compound, symmetry, case, method, remark, result, expt.
triclinic Ba2LaO6Ru, "P-1, triclinic", pressurized to 16 GPa, PBEsol, "not the ground state; doubtful: the cells may differ in a second way, such as a distortion that only some of them made, so their differences needn't come from the stated change", lowest optical phonon at the zone centre (negative if imaginary) 71.53 cm⁻¹, -
h-boron nitride, -, -, rVV10, -, lowest optical phonon at the zone centre (negative if imaginary) 50.51 cm⁻¹; mean lattice thermal conductivity at 300 K 230.2 W/(m K); lattice thermal conductivity across the c axis at 300 K 341.6 W/(m K); lattice thermal conductivity along the c axis at 300 K 7.532 W/(m K); mean lattice thermal conductivity at 300 K with a single isotope of each element 281.8 W/(m K), "thermal conductivity = 0.2 W/(cm K) (hexagonal, ceramic, 293 K, hot-pressed), thermal conductivity = 390 W/(m K) (h-BN, in the basal plane, 298 K), thermal conductivity = 4.8 W/(m K) (along c, 295 K, time-domain thermoreflectance)"
rhombohedral MgPb4S5, "R-3m, rhombohedral", pressurized to 1 GPa, PBEsol, -, lowest optical phonon at the zone centre (negative if imaginary) 36.41 cm⁻¹, -
tetragonal AuGa6La, "P4/mmm, tetragonal", pressurized to 5 GPa, HSE06, -, lowest optical phonon at the zone centre (negative if imaginary) 45.79 cm⁻¹, -